Relaxed structures from a DFT study of Ir on Zr's site in ZrO2 (P42/nmc)

They can include metastable forms and reference structures, such as a clean host or a free molecule. Learned potentials proposed many of the starting structures, and made any amorphous part.

A periodic cell (IrO40Zr19, charge +3, atomic moments summing to 1.9 μB), relaxed in r2SCAN with forces of up to 0.64 eV/Å left:
60
Lattice="3.6008 7.2017 -5.2272 3.6008 7.2017 5.2272 7.2017 -3.6008 -5.2272" pbc="T T T"
O 9.994 2.928 -8.07
O 9.956 6.052 -8.071
O 7.967 4.46 -7.65
Zr 6.153 4.491 -6.649
Zr 9.605 4.513 -6.486
O 6.192 6.24 -5.583
O 6.349 2.809 -5.489
O 13.5 9.898 -5.47
O 9.895 2.687 -5.418
O 9.857 6.337 -5.423
O 4.374 4.418 -5.084
O 8.049 0.966 -5.022
O 8.123 4.544 -4.989
O 8.004 8.103 -4.987
O 11.832 8.057 -5
Zr 4.465 6.204 -4.083
Zr 8.024 -0.814 -4.05
Zr 4.552 2.638 -3.97
Zr 8.109 9.881 -3.98
Zr 8.05 2.734 -3.949
Zr 8.169 6.343 -3.919
Zr 11.73 9.926 -3.903
Zr 11.723 6.401 -3.811
O 6.219 6.694 -3.007
O 2.765 2.699 -2.895
O 6.186 9.581 -2.926
O 9.883 9.846 -2.897
O 6.311 2.721 -2.805
O 9.8 2.683 -2.788
O 9.938 6.416 -2.836
O 4.585 4.628 -2.455
O 7.945 11.597 -2.482
O 8.069 0.782 -2.415
O 8.06 4.656 -2.413
O 11.82 8.183 -2.399
O 4.49 0.766 -2.334
O 8.165 8.13 -2.33
Ir 6.384 8.088 -1.597
Zr 2.816 4.569 -1.358
Zr 2.673 0.92 -1.273
Zr 6.281 0.851 -1.331
Zr 6.333 4.431 -1.28
Zr 9.867 4.508 -1.311
Zr 9.972 8.15 -1.259
Zr 6.211 11.667 -1.28
O 4.538 8.081 -1.089
O 6.566 6.529 -0.465
O 6.473 9.641 -0.379
O 2.716 2.797 -0.281
O 9.99 6.258 -0.281
O 6.319 2.627 -0.239
O 4.641 4.539 0.174
O 8.053 4.495 0.204
O 0.941 0.903 0.331
O 4.431 8.106 0.421
O 8.542 8.087 0.398
Zr 8.103 6.311 1.283
Zr 4.356 6.203 1.385
O 6.223 6.221 2.209
O 4.469 8.099 2.862

A periodic cell (IrO40Zr19, charge +5, atomic moments summing to 1.8 μB), relaxed in r2SCAN with forces of up to 0.58 eV/Å left:
60
Lattice="3.6008 7.2017 -5.2272 3.6008 7.2017 5.2272 7.2017 -3.6008 -5.2272" pbc="T T T"
O 9.992 2.905 -8.046
O 9.975 6.038 -8.031
O 7.957 4.438 -7.669
Zr 9.605 4.488 -6.51
O 6.192 6.21 -5.561
O 9.937 2.705 -5.385
O 6.337 2.828 -5.445
O 9.865 6.295 -5.368
O 13.462 9.944 -5.44
O 8.074 0.98 -5.047
O 8.12 4.519 -5.028
O 11.847 8.013 -5.029
O 7.968 8.093 -4.942
Zr 8.029 -0.817 -4.069
Zr 4.431 6.199 -4.122
Zr 8.119 9.931 -4.053
Zr 8.128 6.295 -3.983
Zr 4.563 2.658 -3.916
Zr 8.037 2.734 -3.948
Zr 11.707 9.925 -3.902
Zr 11.647 6.416 -3.743
O 6.147 6.742 -2.984
O 2.745 2.666 -2.912
O 6.163 9.53 -2.942
O 9.846 9.827 -2.858
O 6.324 2.698 -2.753
O 9.864 6.446 -2.78
O 9.769 2.686 -2.737
O 4.598 4.597 -2.506
O 8.024 4.671 -2.452
O 7.914 11.603 -2.535
O 8.069 0.768 -2.449
O 11.815 8.177 -2.416
O 4.502 0.738 -2.287
O 8.159 8.13 -2.275
Ir 6.454 8.102 -1.628
Zr 2.839 4.597 -1.38
Zr 9.731 11.676 -1.441
Zr 6.312 0.793 -1.321
Zr 2.662 0.918 -1.276
Zr 6.333 4.357 -1.29
Zr 9.825 4.556 -1.313
Zr 6.189 11.767 -1.299
Zr 10.017 8.172 -1.2
O 4.59 8.095 -1.093
O 6.668 6.628 -0.497
O 6.583 9.558 -0.455
O 2.749 2.826 -0.29
O 6.31 2.586 -0.201
O 9.992 6.263 -0.239
O 4.693 4.592 0.131
O 7.912 11.599 0.101
O 8.004 4.516 0.184
O 0.964 0.904 0.291
O 4.575 8.121 0.351
O 8.587 8.093 0.455
Zr 8.126 6.313 1.339
Zr 4.328 6.229 1.424
O 6.213 6.238 2.213
O 4.422 8.11 2.816

A periodic cell (IrO40Zr19, charge +6, atomic moments summing to 0.9 μB), relaxed in r2SCAN with forces of up to 0.52 eV/Å left:
60
Lattice="3.6008 7.2017 -5.2272 3.6008 7.2017 5.2272 7.2017 -3.6008 -5.2272" pbc="T T T"
O 9.991 2.892 -8.031
O 9.983 6.046 -8.015
O 7.958 4.441 -7.681
Zr 9.605 4.479 -6.513
O 6.18 6.193 -5.55
O 9.946 2.702 -5.37
O 6.313 2.834 -5.431
O 9.87 6.291 -5.351
O 13.461 10.004 -5.422
O 8.064 0.993 -5.073
O 8.12 4.511 -5.047
O 11.878 8.002 -5.042
O 7.921 8.089 -4.934
Zr 8.027 -0.8 -4.085
Zr 4.416 6.197 -4.128
Zr 8.125 9.929 -4.066
Zr 8.037 2.733 -3.977
Zr 8.133 6.292 -4.006
Zr 4.576 2.678 -3.902
Zr 11.701 9.923 -3.892
Zr 11.65 6.417 -3.729
O 6.128 6.782 -2.984
O 6.162 9.47 -2.96
O 2.757 2.673 -2.911
O 9.861 6.43 -2.768
O 9.842 9.837 -2.842
O 6.341 2.661 -2.739
O 9.749 2.72 -2.724
O 7.883 11.596 -2.552
O 8.109 0.738 -2.471
O 4.625 4.599 -2.528
O 7.978 4.709 -2.467
O 11.809 8.176 -2.428
O 4.509 0.714 -2.274
O 8.161 8.112 -2.296
Ir 6.437 8.101 -1.656
Zr 9.72 11.674 -1.45
Zr 2.845 4.606 -1.388
Zr 9.784 4.599 -1.357
Zr 6.341 0.751 -1.348
Zr 2.669 0.914 -1.268
Zr 6.331 4.282 -1.279
Zr 6.189 11.862 -1.292
Zr 10.012 8.183 -1.216
O 4.588 8.11 -1.081
O 6.697 6.732 -0.464
O 6.647 9.454 -0.436
O 2.753 2.846 -0.284
O 6.308 2.535 -0.182
O 9.99 6.258 -0.221
O 4.72 4.599 0.115
O 7.872 11.598 0.084
O 7.962 4.521 0.169
O 1.021 0.913 0.334
O 4.597 8.125 0.352
O 8.585 8.086 0.464
Zr 4.32 6.232 1.431
Zr 8.129 6.293 1.369
O 6.204 6.229 2.22
O 4.418 8.116 2.83

A periodic cell (IrO40Zr19, charge +5, atomic moments summing to 1.8 μB), relaxed in r2SCAN with forces of up to 0.60 eV/Å left:
60
Lattice="3.6008 7.2017 -5.2272 3.6008 7.2017 5.2272 7.2017 -3.6008 -5.2272" pbc="T T T"
O 9.924 2.804 -8.014
O 9.995 6.11 -7.959
O 7.99 4.493 -7.63
Zr 6.195 4.487 -6.503
Zr 9.761 4.474 -6.539
O 6.134 6.301 -5.549
O 6.165 2.729 -5.376
O 10.079 2.786 -5.379
O 13.433 10.051 -5.388
O 9.988 6.212 -5.323
O 8.092 1.038 -5.092
O 8.097 4.479 -5.078
O 11.909 8.011 -5.013
O 8.059 8.062 -4.914
Zr 8.219 9.96 -4.086
Zr 8.037 -0.727 -4.03
Zr 8.139 2.769 -3.882
Zr 8.067 6.241 -3.913
Zr 4.517 6.276 -3.944
Zr 11.73 9.902 -3.925
Zr 4.588 2.77 -3.757
Zr 11.606 6.375 -3.711
O 6.296 5.814 -3.063
O 6.329 9.827 -2.955
O 2.705 2.634 -2.896
O 6.387 2.727 -2.778
O 9.921 2.679 -2.804
O 9.812 9.76 -2.797
O 9.807 6.494 -2.702
O 8.102 11.748 -2.461
O 8.111 0.861 -2.446
O 4.466 4.41 -2.365
O 8.235 4.472 -2.386
O 11.751 8.152 -2.393
O 4.631 0.863 -2.312
O 4.834 7.751 -2.119
O 7.764 7.81 -2.142
O 6.306 9.815 -1.511
Zr 6.378 4.389 -1.405
Zr 2.72 0.94 -1.327
Zr 2.763 4.585 -1.282
Zr 9.975 8.216 -1.306
Zr 6.293 12.001 -1.32
Zr 6.404 0.769 -1.226
Zr 9.882 4.677 -1.162
Ir 6.299 7.95 -0.977
O 6.29 6.245 -0.331
O 6.382 2.592 -0.182
O 2.698 2.781 -0.193
O 9.81 6.495 -0.067
O 4.63 4.533 0.177
O 7.839 11.629 0.2
O 8.022 4.569 0.252
O 7.719 8.235 0.342
O 0.834 0.987 0.405
O 4.933 8.265 0.371
Zr 4.501 6.28 1.38
Zr 8.139 6.286 1.455
O 6.301 6.445 2.334
O 4.411 8.205 2.951

A periodic cell (IrO40Zr19, charge +6, atomic moments summing to 2.7 μB), relaxed in r2SCAN with forces of up to 0.50 eV/Å left:
60
Lattice="3.6008 7.2017 -5.2272 3.6008 7.2017 5.2272 7.2017 -3.6008 -5.2272" pbc="T T T"
O 10.009 2.967 -8.05
O 9.957 6.093 -7.984
O 7.95 4.467 -7.677
Zr 6.114 4.481 -6.561
Zr 9.629 4.497 -6.494
O 6.236 6.251 -5.487
O 13.443 9.973 -5.464
O 6.125 2.705 -5.384
O 9.948 2.714 -5.375
O 9.794 6.31 -5.354
O 8.073 1.003 -5.14
O 8.02 4.469 -5.089
O 11.901 7.949 -5.081
O 7.983 8.126 -5.105
Zr 4.418 6.29 -4.107
Zr 8.109 -0.741 -3.999
Zr 7.992 2.706 -3.968
Zr 8.059 6.329 -4.02
Zr 8.109 9.894 -4.01
Zr 11.753 9.908 -3.987
Zr 4.518 2.814 -3.798
Zr 11.635 6.383 -3.764
O 6.118 6.769 -2.946
O 9.895 9.89 -2.853
O 2.688 2.691 -2.794
O 9.752 2.698 -2.75
O 9.888 6.436 -2.762
O 6.179 9.63 -2.781
O 6.306 2.726 -2.739
O 4.494 0.834 -2.552
O 8.048 0.851 -2.503
O 4.556 4.559 -2.519
O 7.995 4.687 -2.505
O 11.854 8.241 -2.509
O 7.932 11.61 -2.511
O 8.162 8.129 -2.44
Ir 6.479 8.07 -1.558
Zr 10.063 8.292 -1.473
Zr 6.254 0.787 -1.379
Zr 9.758 4.521 -1.423
Zr 2.618 0.964 -1.277
Zr 6.328 4.378 -1.253
Zr 2.807 4.599 -1.325
Zr 6.199 11.778 -1.336
O 4.592 8.209 -1.028
O 6.603 6.572 -0.402
O 6.363 2.574 -0.192
O 2.742 2.859 -0.182
O 10.075 6.237 -0.161
O 6.86 9.335 -0.239
O 8.02 4.53 0.143
O 4.697 4.573 0.148
O 9.055 7.287 0.065
O 7.905 11.687 0.111
O 0.969 0.985 0.276
O 4.529 8.128 0.427
Zr 4.326 6.22 1.414
Zr 7.985 6.161 1.504
O 6.155 6.255 2.381
O 4.392 8.1 2.83

A periodic cell (IrO40Zr19, charge +6, atomic moments summing to 2.8 μB), relaxed in r2SCAN with forces of up to 0.50 eV/Å left:
60
Lattice="3.6008 7.2017 -5.2272 3.6008 7.2017 5.2272 7.2017 -3.6008 -5.2272" pbc="T T T"
O 9.993 2.906 -8.039
O 9.97 6.076 -7.984
O 7.969 4.463 -7.692
Zr 9.634 4.494 -6.506
O 6.044 6.232 -5.631
O 13.423 9.993 -5.464
O 9.974 2.731 -5.39
O 6.264 2.808 -5.387
O 9.88 6.298 -5.312
O 8.086 1.016 -5.105
O 8.071 4.536 -5.083
O 11.948 7.942 -5.069
O 7.969 8.071 -5.013
Zr 4.359 6.212 -4.179
Zr 8.044 -0.762 -4.061
Zr 8.053 2.762 -3.959
Zr 8.209 6.3 -3.953
Zr 8.1 9.882 -4.012
Zr 11.717 9.883 -3.921
Zr 4.591 2.825 -3.785
Zr 11.677 6.399 -3.729
O 6.124 6.777 -3.157
O 2.762 2.748 -2.832
O 9.802 2.74 -2.765
O 6.175 9.584 -2.768
O 9.848 9.843 -2.824
O 6.353 2.71 -2.727
O 9.936 6.408 -2.722
O 8.057 0.838 -2.511
O 4.624 4.612 -2.519
O 8.038 4.693 -2.459
O 7.932 11.629 -2.54
O 4.53 0.794 -2.376
O 8.17 8.005 -2.394
O 11.803 8.215 -2.439
Ir 6.421 7.926 -1.72
Zr 9.745 11.675 -1.425
Zr 6.183 11.89 -1.395
Zr 6.303 0.771 -1.324
Zr 2.681 0.921 -1.296
Zr 2.837 4.583 -1.345
Zr 9.866 4.657 -1.28
Zr 10.028 8.238 -1.294
Zr 6.366 4.327 -1.246
O 4.624 8.272 -1.028
O 6.531 6.424 -0.588
O 6.363 2.536 -0.152
O 2.702 2.806 -0.211
O 7.067 8.94 -0.17
O 9.853 6.423 -0.13
O 4.654 4.513 0.126
O 7.783 11.57 0.092
O 8.027 4.504 0.19
O 0.832 0.972 0.295
O 8.236 8.154 0.26
O 4.622 8.144 0.421
Zr 4.372 6.214 1.376
Zr 8.113 6.217 1.38
O 6.235 6.247 2.203
O 4.461 8.135 2.849

A periodic cell (IrO40Zr19, charge +6, atomic moments summing to 0.9 μB), relaxed in r2SCAN with forces of up to 0.70 eV/Å left:
60
Lattice="3.6008 7.2017 -5.2272 3.6008 7.2017 5.2272 7.2017 -3.6008 -5.2272" pbc="T T T"
O 10.018 2.976 -8.05
O 9.959 6.08 -7.994
O 7.947 4.461 -7.668
Zr 6.108 4.483 -6.567
Zr 9.625 4.499 -6.496
O 6.234 6.259 -5.514
O 13.442 9.954 -5.463
O 6.129 2.711 -5.387
O 9.967 2.727 -5.38
O 9.81 6.302 -5.368
O 8.087 1.01 -5.121
O 8.023 4.471 -5.081
O 11.882 7.966 -5.066
O 7.988 8.123 -5.083
Zr 4.438 6.299 -4.1
Zr 8.113 -0.742 -3.995
Zr 8.057 6.313 -4.019
Zr 8.098 9.903 -4.01
Zr 11.754 9.904 -3.988
Zr 7.988 2.71 -3.949
Zr 4.501 2.814 -3.826
Zr 11.634 6.394 -3.765
O 6.163 6.727 -2.974
O 9.888 9.883 -2.857
O 2.686 2.688 -2.803
O 9.867 6.461 -2.773
O 6.189 9.635 -2.81
O 6.293 2.721 -2.749
O 9.748 2.683 -2.744
O 4.489 0.827 -2.545
O 8.043 0.84 -2.483
O 4.553 4.558 -2.519
O 8.008 4.665 -2.496
O 11.861 8.242 -2.5
O 7.933 11.613 -2.506
O 8.155 8.154 -2.362
Ir 6.461 8.06 -1.553
Zr 10.073 8.299 -1.455
Zr 6.246 0.791 -1.373
Zr 9.765 4.499 -1.402
Zr 2.625 0.967 -1.279
Zr 6.324 4.372 -1.265
Zr 2.815 4.601 -1.323
Zr 6.201 11.727 -1.315
O 4.632 8.19 -1.036
O 6.597 6.561 -0.438
O 6.79 9.436 -0.271
O 6.363 2.579 -0.2
O 2.741 2.851 -0.199
O 10.075 6.256 -0.178
O 8.025 4.53 0.148
O 4.69 4.569 0.15
O 9.041 7.287 0.069
O 7.921 11.701 0.116
O 0.954 0.987 0.274
O 4.557 8.138 0.427
Zr 4.314 6.219 1.426
Zr 7.988 6.153 1.509
O 6.154 6.249 2.355
O 4.385 8.103 2.834

A periodic cell (IrO40Zr19, charge +7, atomic moments summing to 1.8 μB), relaxed in r2SCAN with forces of up to 0.52 eV/Å left:
60
Lattice="3.6008 7.2017 -5.2272 3.6008 7.2017 5.2272 7.2017 -3.6008 -5.2272" pbc="T T T"
O 10.064 2.893 -7.946
O 10.054 6.09 -7.942
O 8.05 4.476 -7.729
Zr 6.173 4.487 -6.584
Zr 9.695 4.456 -6.478
O 6.062 2.593 -5.388
O 6.303 6.32 -5.374
O 13.473 9.973 -5.354
O 10.009 2.751 -5.267
O 9.859 6.254 -5.318
O 8.169 1.042 -5.226
O 4.443 4.561 -5.156
O 8.001 4.432 -5.147
O 11.842 7.978 -5.143
O 8.113 8.12 -5.149
Zr 8.078 -0.711 -4.122
Zr 4.461 6.306 -4.084
Zr 8.123 6.286 -4.055
Zr 8.147 2.704 -3.95
Zr 8.183 9.821 -3.975
Zr 11.754 9.954 -3.97
Zr 4.594 2.855 -3.843
Zr 11.679 6.42 -3.789
O 2.755 2.738 -2.883
O 6.202 9.495 -2.947
O 6.405 2.67 -2.753
O 6.178 6.798 -2.783
O 9.924 9.953 -2.819
O 9.973 6.395 -2.705
O 8.171 0.814 -2.569
O 4.608 0.861 -2.607
O 9.758 2.812 -2.626
O 4.662 4.562 -2.591
O 11.832 8.25 -2.558
O 7.963 11.656 -2.553
O 8.044 4.747 -2.54
O 8.254 8.164 -2.48
Ir 6.559 8.203 -1.585
Zr 6.454 4.285 -1.371
Zr 2.812 4.641 -1.376
Zr 10.107 8.215 -1.419
Zr 6.398 0.78 -1.35
Zr 2.799 0.934 -1.349
Zr 6.256 11.842 -1.285
Zr 9.869 4.693 -1.237
O 4.694 8.117 -0.994
O 6.755 9.751 -0.487
O 2.736 2.801 -0.253
O 6.447 2.596 -0.164
O 7.148 7.25 -0.175
O 9.806 6.555 -0.079
O 4.477 4.383 0.007
O 5.453 5.518 -0.002
O 8.085 4.588 0.1
O 0.804 1.005 0.282
O 4.695 8.162 0.443
Zr 8.197 6.19 1.494
Zr 4.382 6.386 1.611
O 6.292 6.293 2.499
O 4.494 8.117 2.874

A periodic cell (IrO40Zr19, charge +7, atomic moments summing to 1.8 μB), relaxed in r2SCAN with forces of up to 0.59 eV/Å left:
60
Lattice="3.6008 7.2017 -5.2272 3.6008 7.2017 5.2272 7.2017 -3.6008 -5.2272" pbc="T T T"
O 10.019 2.967 -8.036
O 9.962 6.091 -7.961
O 7.945 4.446 -7.69
Zr 6.094 4.469 -6.569
Zr 9.627 4.488 -6.507
O 6.226 6.238 -5.487
O 6.12 2.707 -5.36
O 9.971 2.732 -5.36
O 13.424 9.989 -5.448
O 9.802 6.286 -5.332
O 8.084 1.01 -5.149
O 8.012 4.458 -5.117
O 11.884 7.938 -5.105
O 7.973 8.122 -5.087
Zr 4.401 6.282 -4.13
Zr 8.042 6.296 -4.066
Zr 8.124 9.934 -4.056
Zr 8.124 -0.745 -4.003
Zr 7.982 2.709 -3.964
Zr 11.739 9.92 -3.981
Zr 4.523 2.809 -3.78
Zr 11.612 6.403 -3.746
O 6.106 6.792 -2.968
O 2.684 2.694 -2.794
O 9.866 9.878 -2.827
O 6.308 2.717 -2.716
O 9.736 2.714 -2.731
O 9.862 6.467 -2.732
O 6.166 9.617 -2.749
O 4.497 0.831 -2.538
O 8.042 0.854 -2.524
O 4.566 4.571 -2.538
O 7.987 4.696 -2.528
O 11.862 8.25 -2.522
O 7.911 11.618 -2.541
O 8.158 8.101 -2.374
Ir 6.501 8.044 -1.572
Zr 6.266 0.768 -1.369
Zr 9.75 4.541 -1.421
Zr 10.097 8.301 -1.442
Zr 2.622 0.968 -1.275
Zr 6.331 4.357 -1.266
Zr 2.823 4.617 -1.333
Zr 6.181 11.811 -1.346
O 4.646 8.22 -1.03
O 6.628 6.558 -0.46
O 6.35 2.57 -0.167
O 2.75 2.871 -0.179
O 6.921 9.243 -0.222
O 10.063 6.234 -0.132
O 8.001 4.545 0.133
O 4.707 4.592 0.128
O 9.044 7.282 0.07
O 7.873 11.669 0.087
O 0.969 0.988 0.258
O 4.614 8.147 0.407
Zr 4.311 6.236 1.438
Zr 7.996 6.162 1.53
O 6.154 6.255 2.377
O 4.376 8.11 2.807

A periodic cell (IrO96Zr47, charge +7, atomic moments summing to 1.8 μB), relaxed in r2SCAN with forces of up to 0.12 eV/Å left:
144
Lattice="0 -7.2017 10.4544 7.2017 -10.8025 0 7.2017 10.8025 0" pbc="T T T"
O 11.731 -2.672 0.116
O 4.566 -6.348 0.237
O 8.122 -6.202 0.197
O 4.519 -2.735 0.219
O 8.091 -2.657 0.211
O 8.084 0.915 0.215
O 11.813 0.898 0.241
O 4.479 4.548 0.217
O 8.095 4.469 0.244
O 8.124 8.006 0.208
O 4.451 0.902 0.327
O 0.939 0.877 0.414
Zr 8.063 -7.978 1.169
Zr 11.71 -4.447 1.214
Zr 0.89 -1.034 1.22
Zr 4.576 -0.96 1.246
Zr 4.588 -4.558 1.255
Zr 8.117 -4.416 1.294
Zr 8.14 -0.888 1.273
Zr 11.75 -0.892 1.272
Zr 8.178 2.691 1.303
Zr 11.777 2.667 1.322
Zr 4.593 2.776 1.258
Zr 8.071 6.225 1.341
O 9.938 -0.945 2.299
O 2.587 2.281 2.268
O 6.431 -8.352 2.411
O 2.789 -4.566 2.367
O 9.954 -4.488 2.386
O 6.327 -4.445 2.389
O 6.337 -0.812 2.397
O 13.623 -0.71 2.431
O 6.403 2.731 2.381
O 9.956 2.765 2.372
O 6.243 6.189 2.369
O 2.637 -0.553 2.515
O 8.165 -6.375 2.811
O 0.94 -2.736 2.801
O 4.496 -2.584 2.784
O 11.782 -2.625 2.764
O 8.222 0.916 2.805
O 11.629 0.889 2.833
O 4.406 4.283 2.849
O 4.639 -6.394 2.858
O 8.113 -2.664 2.859
O 4.657 1.097 2.917
O 8.131 4.544 2.933
Ir 2.969 1.027 3.662
Zr 2.801 -2.972 3.8
Zr 9.961 -2.612 3.827
Zr 2.796 -6.375 3.865
Zr 6.328 -2.694 3.943
Zr 13.509 -2.661 3.915
Zr 6.523 0.885 3.89
Zr 6.273 4.47 3.922
Zr 6.082 -9.905 3.987
Zr 6.396 -6.328 3.952
Zr 9.913 -6.105 3.95
Zr 9.913 0.934 3.961
O 8.314 -9.939 4.222
O 10.307 -8.264 4.777
O 2.596 -4.617 4.994
O 6.4 -4.544 4.966
O 13.502 -4.465 4.964
O 9.828 -4.351 4.972
O 9.884 -0.874 4.972
O 6.105 -0.778 5.038
O 5.941 2.519 5.016
O 9.887 2.717 5.041
O 6.333 -11.663 5.073
O 6.391 -8.11 5.068
O 3.539 -0.024 5.069
O 1.809 -1.806 5.243
O 4.455 -2.775 5.402
O 11.718 -2.65 5.409
O 8.084 0.923 5.437
O 4.499 -9.867 5.455
O 4.53 -6.31 5.491
O 8.287 -6.341 5.458
O 11.614 -6.199 5.466
O 0.722 -2.788 5.463
O 7.936 -2.609 5.487
O 8.272 -9.877 5.638
O 7.838 4.366 5.551
Zr 8.09 -4.431 6.526
Zr 11.71 -4.404 6.526
Zr 11.668 -0.897 6.536
Zr 4.446 -8.066 6.601
Zr 11.748 -7.927 6.644
Zr 0.873 -4.689 6.604
Zr 4.468 -4.544 6.577
Zr 8.121 -0.878 6.557
Zr 8.136 2.649 6.632
Zr 7.972 -7.96 6.68
Zr 4.569 -1.072 6.653
Zr 7.988 -11.699 6.812
O 9.865 -8.092 7.505
O 9.916 -11.672 7.614
O 9.906 -4.572 7.573
O 6.282 -4.499 7.597
O 13.483 -4.513 7.621
O 2.675 -4.426 7.59
O 9.888 -0.898 7.597
O 6.172 -11.701 7.711
O 2.682 -8.073 7.675
O 6.228 -8.063 7.694
O 6.35 -0.942 7.653
O 6.347 2.757 7.666
O 4.55 0.92 7.86
O 8.065 -13.425 8.091
O 4.461 -9.875 8.074
O 8.044 -9.914 8.054
O 11.717 -6.365 8.099
O 4.45 -6.263 8.142
O 8.048 -6.308 8.088
O 8.133 -2.757 8.082
O 4.516 -2.675 8.066
O 11.671 -2.728 8.053
O 8.105 0.893 8.066
O 0.933 -6.246 8.181
Zr 9.94 -9.879 9.066
Zr 9.871 -6.277 9.12
Zr 2.686 -2.659 9.144
Zr 6.301 0.871 9.113
Zr 6.258 -13.49 9.152
Zr 2.695 -9.966 9.172
Zr 6.226 -9.898 9.184
Zr 6.256 -6.275 9.184
Zr 13.506 -6.324 9.198
Zr 6.338 -2.704 9.151
Zr 9.908 -2.736 9.156
Zr 2.705 -6.31 9.285
O 9.94 -8.081 10.145
O 6.386 -15.285 10.229
O 6.304 -11.694 10.245
O 9.916 -11.633 10.193
O 13.591 -8.152 10.246
O 6.221 -4.488 10.235
O 9.951 -4.528 10.224
O 2.68 -4.445 10.217
O 9.955 -0.957 10.208
O 6.308 -0.905 10.217
O 2.709 -8.167 10.307
O 6.223 -8.09 10.261

A periodic cell (IrO96Zr47, charge +6, atomic moments summing to 2.7 μB), relaxed in r2SCAN:
144
Lattice="0 -7.2017 10.4544 7.2017 -10.8025 0 7.2017 10.8025 0" pbc="T T T"
O 8.118 -6.232 0.202
O 4.488 -2.717 0.248
O 8.08 -2.66 0.202
O 11.707 -2.676 0.166
O 8.067 0.915 0.192
O 11.776 0.907 0.248
O 8.084 4.491 0.226
O 8.065 7.988 0.196
O 4.515 -6.327 0.25
O 4.441 0.903 0.296
O 4.416 4.516 0.26
O 0.866 0.894 0.407
Zr 8.074 -7.997 1.213
Zr 11.726 -4.457 1.226
Zr 0.828 -1.037 1.173
Zr 4.498 -4.529 1.262
Zr 8.106 -4.428 1.285
Zr 4.584 -0.924 1.292
Zr 8.138 -0.881 1.266
Zr 11.727 -0.892 1.28
Zr 4.522 2.749 1.277
Zr 8.18 2.696 1.264
Zr 11.748 2.68 1.321
Zr 8.102 6.238 1.339
O 6.269 -4.396 2.349
O 9.922 -0.983 2.319
O 2.561 -0.527 2.311
O 9.934 2.823 2.34
O 9.782 -8.445 2.449
O 6.403 -8.319 2.446
O 2.739 -4.499 2.406
O 9.956 -4.536 2.374
O 6.377 -0.855 2.368
O 13.581 -0.679 2.404
O 6.361 2.646 2.351
O 6.277 6.264 2.362
O 8.111 -6.31 2.786
O 0.932 -2.653 2.821
O 8.127 -2.746 2.836
O 11.785 -2.629 2.824
O 8.252 0.929 2.76
O 11.592 0.912 2.834
O 4.609 -6.36 2.868
O 4.441 -2.519 2.866
O 4.606 0.829 2.883
O 4.463 4.314 2.868
O 8.099 4.525 2.895
Ir 2.897 0.813 3.676
Zr 6.316 -2.823 3.848
Zr 6.502 1.047 3.789
Zr 6.362 -6.393 3.944
Zr 2.758 -6.33 3.888
Zr 9.906 -6.106 3.888
Zr 13.531 -2.688 3.923
Zr 9.937 -2.613 3.868
Zr 6.298 4.515 3.932
Zr 6.047 -9.913 3.989
Zr 2.705 -2.807 3.959
Zr 9.885 0.926 3.98
O 8.213 -9.856 4.212
O 6.444 -4.595 4.939
O 9.83 -4.394 4.947
O 2.979 -0.716 4.856
O 6.328 -11.717 5.047
O 10.539 -8.771 5.007
O 2.673 -4.557 4.998
O 13.522 -4.471 4.975
O 6.472 -0.919 5.002
O 9.895 -0.874 4.994
O 6.127 2.7 4.999
O 9.927 2.717 4.996
O 6.311 -8.108 5.088
O 5.428 0.074 5.287
O 8.345 -6.433 5.419
O 8.095 0.958 5.42
O 4.501 -9.901 5.472
O 4.509 -6.296 5.496
O 11.544 -6.249 5.465
O 4.508 -2.758 5.469
O 1.032 -2.666 5.469
O 11.697 -2.685 5.455
O 8.019 -2.644 5.451
O 8.011 4.464 5.521
O 8.147 -9.896 5.655
Zr 8.086 -4.462 6.497
Zr 11.682 -4.454 6.538
Zr 4.436 -8.07 6.578
Zr 11.749 -7.955 6.646
Zr 0.874 -4.539 6.569
Zr 4.444 -4.549 6.584
Zr 8.105 -0.89 6.577
Zr 11.651 -0.923 6.554
Zr 8.098 2.697 6.569
Zr 7.951 -11.82 6.654
Zr 7.96 -7.996 6.703
Zr 4.406 -1.085 6.72
O 9.856 -8.043 7.533
O 9.799 -11.749 7.597
O 2.658 -8.097 7.621
O 9.89 -4.57 7.565
O 6.27 -4.484 7.573
O 13.46 -4.534 7.601
O 2.665 -4.426 7.619
O 6.297 -0.953 7.617
O 9.891 -0.921 7.616
O 6.331 2.702 7.64
O 6.214 -11.716 7.662
O 6.199 -8.05 7.697
O 4.455 0.888 7.916
O 8.015 -13.503 8.083
O 4.459 -9.901 8.084
O 8.031 -9.869 8.052
O 11.712 -6.364 8.099
O 4.425 -6.264 8.126
O 8.021 -6.29 8.067
O 4.467 -2.679 8.128
O 8.114 -2.746 8.059
O 11.663 -2.728 8.076
O 8.084 0.86 8.06
O 0.902 -6.248 8.174
Zr 2.675 -9.946 9.15
Zr 9.862 -9.864 9.098
Zr 9.854 -6.288 9.098
Zr 6.317 -2.71 9.131
Zr 6.268 0.845 9.088
Zr 6.233 -13.488 9.164
Zr 6.231 -9.892 9.177
Zr 2.671 -6.319 9.242
Zr 6.227 -6.277 9.186
Zr 13.506 -6.296 9.2
Zr 2.628 -2.689 9.181
Zr 9.886 -2.718 9.154
O 6.346 -15.271 10.247
O 6.292 -11.697 10.224
O 9.884 -11.639 10.181
O 2.635 -8.158 10.223
O 13.545 -8.153 10.204
O 6.223 -8.088 10.248
O 9.92 -8.077 10.157
O 6.203 -4.479 10.226
O 9.913 -4.523 10.2
O 6.238 -0.93 10.194
O 9.924 -0.939 10.223
O 2.65 -4.482 10.271
